Simulation summary

Task: estimate the r²SCAN result for RhPt<sub>6</sub>Zn in No. 123.
Answer: ρλ product along the least favorable axis 7.22 ×10⁻¹⁶ Ω m² and current spin polarization 17 %

Task: estimate the r2SCAN+U result for Na<sub>8</sub>Fe<sub>2</sub>O<sub>7</sub> in No. 14.
Answer: atomic volume 13.3 Å³/atom
In experiments on Na8Fe2O7 (P21/c), the volume is 13.60 Å³/atom (diffraction).